DFT results

the MgSbSe₂Br (110) surface (C2/m) (film 11.3 angstroms in thickness) was studied in LDA, where its calculated energy gap equals 1.50 eV.

Within HISS+SOC, the (100) surface of AgAlO2 (Pna21) (13.4 Å film) is found to have a calculated energy gap of 2.59 eV. Experimentally, bulk AgAlO2 (Pna21) has a band gap of 2.95 eV (powder).

Within HSE03, the RbAlPH (112̄0) surface (P6₃mc) (film 9.9 angstroms in thickness) is found to have a calculated energy gap of 2.19 eV.

Within PBEsol+DMFT, the NiAgSe₃ (010) surface (C2/m) (film 11.6 angstroms in thickness) is found to have a calculated energy gap of 0.00 eV.

the CoNiCu₃ (112̄0) surface (R3m) (film 7.4 angstroms in thickness) was studied in HSE06, where its calculated energy gap equals 0.00 eV.

HfNi₃Zn₂ (P3̄m1) was studied in HSE06, where its calculated energy gap equals 0.00 eV.

Within HSE06, the RuPt₂ (001) surface (I4/mmm) (film 5.8 angstroms in thickness) is found to have a calculated energy gap of 0.00 eV.

Within HSE06, the (001) surface of PbO2 (Pnma) (11.3 Å film) is found to have a calculated energy gap of 1.28 eV. As measured, bulk PbO2 (β, P42/mnm) has an optical gap of 1.7 eV.